In the lab, In0.25Ga0.75N (alloy, P63mc) shows a band gap of 2.55 eV (film, 105 nm, 295 K, optical transmission). According to HSE06, ordered In₀.₂₅Ga₀.₇₅N in P4̄m2 has a theoretical widest gap near the Fermi level of 2.030 eV and a theoretical gap between filled and empty levels of 2.030 eV.
At the DD-r2SCANH level, MgMnBi₂S₄Cl₂ in C2/m (remark: not the ground state) shows a theoretical widest gap near the Fermi level of 2.548 eV, a theoretical gap between filled and empty levels of 2.548 eV and a largest spin moment on one atom of 4.545 μB.
At the HSE06 level, ordered CdS₀.₁₂₅Se₀.₂₅Te₀.₆₂₅ in Pmm2 shows a theoretical widest gap near the Fermi level of 1.195 eV and a theoretical gap between filled and empty levels of 1.195 eV.
According to DD-RSH-CAM, neutral interstitial oxygen (Oᵢ) in K₃BiO₄ in P1̄ (periodic cell with 32 atoms) has a theoretical widest gap near the Fermi level of 4.992 eV and a theoretical gap between filled and empty levels of 4.992 eV.
According to HSE06, a neutral Al vacancy (site 1 of 2) in Al4ZrTiO10 in Amm2 (48-atom cell) has a theoretical widest gap near the Fermi level of 2.466 eV, a theoretical gap between filled and empty levels of 2.466 eV, a net spin moment of the cell of 3 μB and a largest spin moment on one atom of 0.778 μB.
According to r2SCAN0, Sb substituting for Se (4-fold site) in CaY2Se4 in P2/m (1 in 16) has a theoretical widest gap near the Fermi level of 1.588 eV, a theoretical gap between filled and empty levels of 1.588 eV, a net spin moment of the cell of 1 μB and a largest spin moment on one atom of 0.463 μB.
According to HSE06, sulfur incorporated on the chlorine sublattice (S_Cl) in Cs₂SeF₂Cl₄ in I4/mmm (substitution level 1/16) has a theoretical widest gap near the Fermi level of 2.059 eV, a theoretical gap between filled and empty levels of 1.389 eV, a net spin moment of the cell of 1 μB and a largest spin moment on one atom of 0.578 μB.
At the HISS level, vanadium incorporated on the sulfur sublattice (4-fold site) in magnesium pyrosulfate in P1̄ (substitution level 1/8) (remark: doubtful) shows a theoretical widest gap near the Fermi level of 3.740 eV.
At the r2SCAN+D3(BJ) level, Cd substituting for Ga (next to 1 Ga and 3 S) in InGa3Se3S in R3m (1 in 12) shows a theoretical widest gap near the Fermi level of 0.932 eV and a theoretical gap between filled and empty levels of 0.000 eV.
At the RS-DDH level, phosphorus incorporated on the sulfur sublattice (P_S) (site 4 of 8) in ZrSn₃S₈ in P3m1 (substitution level 1/24) shows a theoretical widest gap near the Fermi level of 1.174 eV, a theoretical gap between filled and empty levels of 1.174 eV, a net spin moment of the cell of 1 μB and a largest spin moment on one atom of 0.300 μB.
According to evGW@r2SCAN, yttrium incorporated on the scandium sublattice (Y_Sc) (site 2 of 2) in ordered Sc₀.₅In₀.₅N in P3m1 (substitution level 1/8) has a theoretical widest gap near the Fermi level of 2.090 eV and a theoretical gap between filled and empty levels of 2.090 eV.
At the PBEsol level, bismuth incorporated on the tin sublattice (Bi_Sn) in SnTi₃O₇ in P2₁/m (substitution level 1/4) shows a theoretical widest gap near the Fermi level of 1.482 eV and a theoretical gap between filled and empty levels of 0.000 eV.
According to HSE06, InGa₆As₅Sb₂ in Imm2 has a theoretical widest gap near the Fermi level of 0.486 eV and a theoretical gap between filled and empty levels of 0.486 eV.
According to M06-2X, magnesium incorporated on the zinc sublattice (Mg_Zn) in zinc hexafluorotitanate in R3̄ (substitution level 1/4) has a theoretical widest gap near the Fermi level of 10.84 eV and a theoretical gap between filled and empty levels of 10.84 eV.
At the r2SCAN+rVV10 level, N substituting for S (site 2 of 2) in CsScS2 in R3m (1 in 14) shows a theoretical widest gap near the Fermi level of 2.203 eV and a theoretical gap between filled and empty levels of 0.000 eV.
According to r²SCAN, Hg substituting for Tl in Ba2TlNbO6 in I4/m (1 in 4) (remark: doubtful) has a theoretical widest gap near the Fermi level of 1.895 eV.